First-principles data

Calculations on Ca₃GeO₅ [P-43m] with PBEsol yield a second-order elastic constant C44 of 45.16 GPa, a Poisson's ratio from the Hill-averaged bulk and shear moduli of 0.363, a polycrystalline P-wave velocity of 6.368 km s⁻¹, a polycrystalline transverse sound velocity of 2.956 km s⁻¹ and an elastic Debye temperature θ_D of 409.6 K.
Calculations on CaTiIr₂Ge [I-4m2] with PET-OMat-S (machine-learned potential) yield a second-order elastic constant C44 of 32.35 GPa, a Poisson's ratio from the Hill-averaged bulk and shear moduli of 0.383, a polycrystalline P-wave velocity of 4.188 km s⁻¹, a polycrystalline transverse sound velocity of 1.825 km s⁻¹ and an elastic Debye temperature θ_D of 230.6 K.
Calculations on Mn₃Si (trimanganese silicide) [Pm-3n] with PBEsol yield a second-order elastic constant C44 of 102.8 GPa, a largest atomic spin magnetic moment of 0.540 μ_B, a Poisson's ratio from the Hill-averaged bulk and shear moduli of 0.314, a polycrystalline P-wave velocity of 7.488 km s⁻¹, a polycrystalline transverse sound velocity of 3.901 km s⁻¹ and an elastic Debye temperature θ_D of 591.4 K. When Mn3Si (Fm-3m) is measured, the ordered moment is 1.72 μB (single crystal, for Mn, single-crystal neutron diffraction).
Calculations on ZrTa₂GaC₂ [P6₃mc] with MACE-MPA-0 (machine-learned potential) yield a second-order elastic constant C44 of 125.0 GPa, a Poisson's ratio from the Hill-averaged bulk and shear moduli of 0.258, a polycrystalline P-wave velocity of 5.641 km s⁻¹, a polycrystalline transverse sound velocity of 3.220 km s⁻¹ and an elastic Debye temperature θ_D of 443.7 K.
Calculations on CsAlC₂O₆ [R-3] with PET-OMat-S (machine-learned potential) yield a second-order elastic constant C44 of 14.70 GPa, a Poisson's ratio from the Hill-averaged bulk and shear moduli of 0.282, a polycrystalline P-wave velocity of 5.357 km s⁻¹, a polycrystalline transverse sound velocity of 2.952 km s⁻¹ and an elastic Debye temperature θ_D of 410.9 K.
With PET-OMAD-S+D3(BJ) (machine-learned potential), we obtain for Sr₄As₂HBr [R-3m] a second-order elastic constant C44 of 28.58 GPa, a Poisson's ratio from the Hill-averaged bulk and shear moduli of 0.231, a polycrystalline P-wave velocity of 3.617 km s⁻¹, a polycrystalline transverse sound velocity of 2.138 km s⁻¹ and an elastic Debye temperature θ_D of 234.3 K.
With MACE-MPA-0 (machine-learned potential), we obtain for Sr₂CaInO [P4/mmm] a second-order elastic constant C44 of 43.19 GPa, a Poisson's ratio from the Hill-averaged bulk and shear moduli of 0.224, a polycrystalline P-wave velocity of 4.344 km s⁻¹, a polycrystalline transverse sound velocity of 2.592 km s⁻¹ and an elastic Debye temperature θ_D of 285.1 K.
With SevenNet-l3i5 (machine-learned potential), we obtain for Cs2AuI [P4/mmm] a second-order elastic constant C44 of 3.35 GPa, a Poisson's ratio from the Hill-averaged bulk and shear moduli of 0.336, a polycrystalline P-wave velocity of 1.868 km s⁻¹, a polycrystalline transverse sound velocity of 0.928 km s⁻¹ and an elastic Debye temperature θ_D of 86.37 K.
With PET-OMAD-S (machine-learned potential), we obtain for BaMgCuAs2 [I-4m2] a second-order elastic constant C44 of 30.92 GPa, a Poisson's ratio from the Hill-averaged bulk and shear moduli of 0.265, a polycrystalline P-wave velocity of 4.043 km s⁻¹, a polycrystalline transverse sound velocity of 2.286 km s⁻¹ and an elastic Debye temperature θ_D of 269.5 K.
Calculations on Cr₂CSn [P6₃/mmc] with HSE06 (remark: doubtful) yield a second-order elastic constant C44 of 68.10 GPa, a Poisson's ratio from the Hill-averaged bulk and shear moduli of 0.241, a polycrystalline P-wave velocity of 5.668 km s⁻¹, a polycrystalline transverse sound velocity of 3.309 km s⁻¹ and an elastic Debye temperature θ_D of 450.1 K.
Calculations on MgTl₂Se₄ [R-3m] with PET-OMAD-S+D3(BJ) (machine-learned potential) yield a second-order elastic constant C44 of 12.45 GPa and a Poisson's ratio from the Hill-averaged bulk and shear moduli of 0.355.
With PET-OMAD-S (machine-learned potential), we obtain for ZrCuSn [P6₃mc] a second-order elastic constant C44 of 77.76 GPa, a Poisson's ratio from the Hill-averaged bulk and shear moduli of 0.255, a polycrystalline P-wave velocity of 4.861 km s⁻¹, a polycrystalline transverse sound velocity of 2.788 km s⁻¹ and an elastic Debye temperature θ_D of 350.1 K.
Calculations on In5P4As [I-4] with GFN1-xTB (tight binding) yield a second-order elastic constant C44 of 30.38 GPa, a Poisson's ratio from the Hill-averaged bulk and shear moduli of 0.340, a H_V (empirical estimate) of 3.502 GPa, a polycrystalline P-wave velocity of 4.469 km s⁻¹, a polycrystalline transverse sound velocity of 2.203 km s⁻¹ and an elastic Debye temperature θ_D of 245.9 K.
Calculations on ScHfNi [P4/nmm] with PET-OMat-S (machine-learned potential) yield a second-order elastic constant C44 of 26.60 GPa, a Poisson's ratio from the Hill-averaged bulk and shear moduli of 0.336, a polycrystalline P-wave velocity of 4.205 km s⁻¹, a polycrystalline transverse sound velocity of 2.088 km s⁻¹ and an elastic Debye temperature θ_D of 257.4 K.
With GFN1-xTB (tight binding), we obtain for Si₅Sn [I-4m2] a second-order elastic constant C44 of 42.12 GPa, a Poisson's ratio from the Hill-averaged bulk and shear moduli of 0.305, a H_V (empirical estimate) of 5.484 GPa, a polycrystalline P-wave velocity of 6.502 km s⁻¹, a polycrystalline transverse sound velocity of 3.442 km s⁻¹ and an elastic Debye temperature θ_D of 400.5 K.
With CHGNet 0.3.0 (machine-learned potential), we obtain for NbVO5 [P4/nmm] a second-order elastic constant C44 of 21.57 GPa, a Poisson's ratio from the Hill-averaged bulk and shear moduli of 0.321, a polycrystalline P-wave velocity of 5.115 km s⁻¹, a polycrystalline transverse sound velocity of 2.626 km s⁻¹ and an elastic Debye temperature θ_D of 361.2 K.